Computed values

With HSE, we obtain for ordered Ag2In0.5Ga0.5 in Amm2, orthorhombic ((1,1) superlattice) a formation energy of -0.04 eV/atom. With r²SCAN, we obtain for Cr2TiSe4 in C2/m a formation energy of -1.01 eV/atom. Calculations on HfTaSi in Ima2 with r²SCAN yield a lattice constant a of 5.128 Å, a lattice constant b of 6.336 Å, a lattice constant c of 6.325 Å, a density of 12.52 g/cm³, a mean distance to the nearest neighbour of 2.651 Å and a mean distance from Ta to its 15 nearest neighbours of 3.083 Å. Calculations on M-type lutetium tantalate with HSE yield a lattice constant a of 6.912 Å, a lattice constant b of 10.86 Å, a lattice constant c of 5.022 Å, a density of 9.775 g/cm³, a mean distance to the nearest neighbour of 1.952 Å and a β of the conventional cell of 130.8 °. In the lab, LuTaO4 (phase not stated) shows a density of 9.75 g/cm³. With GGA-PBEsol, we obtain for CuInSeS in P-4, tetragonal ((2,2) superlattice) a formation energy of -0.46 eV/atom. With HSE12s+SOC, we obtain for LaIr2AsSi in I4mm, tetragonal a computed band gap of 0.00 eV. Calculations on a 2D slab of VSe2H with HISS yield a computed smallest direct gap of 2.925 eV. Calculations on Cu3Ru3Ir2 in P-3m1, trigonal ((2,2) superlattice) with GGA-PBEsol yield a volume of 13.0 Å³/atom. With SevenNet-0 (machine-learned potential), we obtain for InGaPSb in P2221 a volume of 28.1 Å³/atom. With LDA, we obtain for ordered Cs0.5K0.5BaSb in P-6m2, hexagonal ((2,2) superlattice) (remark: doubtful: it includes the strain energy of another functional's geometry) a formation energy of -0.83 eV/atom. Calculations on ordered Fe2In0.5Ga0.5 in P-3m1, trigonal ((2,2) superlattice) with LDA yield a density of states within about 0.4 eV of the Fermi level of 0.655 states/eV per atom, a spin polarisation near the Fermi level of -21.43 %, a largest spin moment on one atom of 2.166 μB, a magnetocrystalline anisotropy (positive for an easy axis) of -0.038 meV/atom, a magnetocrystalline anisotropy per volume (positive for an easy axis) of -0.494 MJ/m³ and an orbital moment of the most magnetic element of 0.050 μB. Calculations on Cu3Au-type VIr3 with SOGGA yield a density of states within about 0.4 eV of the Fermi level of 0.662 states/eV per atom. Calculations on V2Fe in I4/mmm, tetragonal with LDA (VWN) yield a magnetic moment of 0.05 μB/atom. Calculations on MgTiIrZn in F-43m, cubic with LAK (remark: doubtful: it includes the strain energy of another functional's geometry) yield a formation energy of -0.54 eV/atom. With optPBE-vdW, we obtain for ordered Hf0.5Zr0.5Ni2Si2 in Cmmm, orthorhombic ((1,1) superlattice) a density of states within about 0.4 eV of the Fermi level of 0.592 states/eV per atom. Calculations on zinc-blende mercury selenide with GGA-PBEsol yield a shear modulus (Hill average) of 14.46 GPa, a Young's modulus (Hill average) of 39.67 GPa, an elastic constant C11 of 61.53 GPa, an elastic constant C12 of 46.45 GPa, an elastic constant C44 of 22.33 GPa and a Poisson's ratio (Hill average) of 0.372. In the lab, HgSe (F-43m) shows a shear modulus of 14.8 GPa (isotropic average of measured elastic constants), a C11 of 62.2 GPa (ultrasonic wave velocities), a C12 of 51.05 GPa (0 K, 10 MHz ultrasonic pulse-echo), a C44 of 22.01 GPa (300 K, 10 MHz ultrasonic pulse-echo) and a Poisson's ratio of 0.361 (isotropic average of measured elastic constants).